Calculations on LuSnSbO6 (space group P312) with hybrid DFT (HSE06) yield a theoretical band gap of 4.74 eV.

Calculations on BaBiIO2 (space group Cmcm, No. 63) (start: r²SCAN) with GW (G0W0@r2SCAN) yield a theoretical band gap of 4.67 eV.

Calculations on hexagonal lanthanum bromide with hybrid DFT (HSE06) yield a theoretical band gap of 4.65 eV. When it is measured, the band gap is 5.9 eV.

Calculations on monoclinic gallium telluride with hybrid DFT (HSE06) yield a theoretical band gap of 1.68 eV. When it is measured, the band gap is 1.8 eV (monoclinic, direct).

With DFT (r2SCAN), we obtain for Zn3H4Te3 (space group R-3c) a theoretical band gap of 1.64 eV.

Calculations on magnesium aluminum hydride (MgAlH5) (space group C2/c, No. 15) with hybrid DFT (HSE06) yield a theoretical band gap of 3.67 eV.

With hybrid DFT (HSE06), we obtain for cadmium tin fluoride (CdSnF4) (space group C2/c, No. 15) a theoretical band gap of 3.39 eV.

Calculations on chalcopyrite silver aluminum selenide with r2SCAN+rVV10 yield a theoretical band gap of 1.77 eV. When it is measured, the band gap is 2.55 eV.

With DFT (r2SCAN), we obtain for Co2TaIn (space group Fm-3m) a theoretical band gap of 0.00 eV.

Calculations on Ag2U2O7 (space group Imma) with hybrid DFT (HSE06) yield a theoretical band gap of 2.93 eV.

Calculations on zirconium iridium antimonide (ZrIrSb) (space group F-43m, No. 216) with an optimally tuned hybrid with spin-orbit coupling yield a theoretical band gap of 1.75 eV. Experimentally, it has an optical gap of 1.9 eV (diffuse reflectance).

Calculations on double perovskite barium yttrium tantalate (space group Fm-3m, No. 225) with TASK yield a theoretical band gap of 4.77 eV. Experiment gives it a band gap of 4.6 eV (powder, diffuse reflectance).

With hybrid DFT (HSE06), we obtain for CoFe2AsTe5 (space group P-1) a theoretical band gap of 0.00 eV.

Calculations on cesium lithium fluoride (Cs4Li3F7) (space group P321, No. 150) with DFT (LDA) yield a theoretical band gap of 4.85 eV.

Calculations on BrSZr (space group Pmmn, No. 59) with rev-vdW-DF2 yield a theoretical band gap of 0.00 eV.

Calculations on ZrIrGe (space group Pnma) with DFT (r2SCAN) yield a theoretical band gap of 0.00 eV. In experiments on it, the band gap is 0 eV (a metal, no gap).

With DFT (r2SCAN), we obtain for monoclinic gadolinium aluminum borate (space group C2, No. 5) a theoretical band gap of 4.51 eV. In experiments on GdAl3(BO3)4 (R32), the optical gap is 7.08 eV (UV transmission cut-off edge).

With hybrid DFT (HSE06), we obtain for ILuTe (space group Pmmn, No. 59) a theoretical band gap of 1.99 eV.

With r2SCAN+rVV10, we obtain for Po3Te3YZr2 (space group P-31m, No. 162) a theoretical band gap of 0.00 eV.

With DFT (r2SCAN), we obtain for AuO (space group C2/m) a theoretical band gap of 0.20 eV.

With DFT (r2SCAN), we obtain for potassium platinum arsenide (K2PtAs2) (space group Cmcm, No. 63) a theoretical band gap of 0.44 eV.

Calculations on zinc indium aluminum selenide (ZnInAlSe4) (space group I-4, No. 82) with hybrid DFT (HSE06) yield a theoretical band gap of 2.35 eV.

With DD-r2SCANH with spin-orbit coupling, we obtain for RbTlMg2F6 (space group Fm-3m) a theoretical band gap of 8.03 eV.

With DFT (r2SCAN), we obtain for ruthenium boride (Ru2B) (space group P63/mmc, No. 194) a theoretical band gap of 0.00 eV.

Calculations on uranium nickel arsenide (UNi2As2) (space group P4/nmm, No. 129) with DFT (r2SCAN) yield a theoretical band gap of 0.00 eV.

Calculations on the Ti-Rh-Bi compound Ti5Rh4Bi2 (space group I4/mmm, No. 139) with r2SCAN+rVV10 yield a theoretical band gap of 0.00 eV.

Calculations on the La-Pd-In compound LaPd2In (space group P63/mmc, No. 194) with DFT (r2SCAN) yield a theoretical band gap of 0.00 eV.

Calculations on platinum monoboride (space group P63/mmc, No. 194) with r2SCAN+rVV10 yield a theoretical band gap of 0.00 eV.

With r2SCAN+rVV10, we obtain for La2InBr (space group R-3m) a theoretical band gap of 0.00 eV.

With DD-r2SCANH, we obtain for BeLiN5Si3 (space group P21, No. 4) a theoretical band gap of 7.34 eV.

With hybrid DFT (HSE06), we obtain for sodium lutetium oxide (NaLuO2) (space group Fd-3m, No. 227) a theoretical band gap of 5.64 eV.

Calculations on barium gold iodide (BaAu2I4) (space group I41/a, No. 88) with hybrid DFT (HSE06) yield a theoretical band gap of 3.47 eV.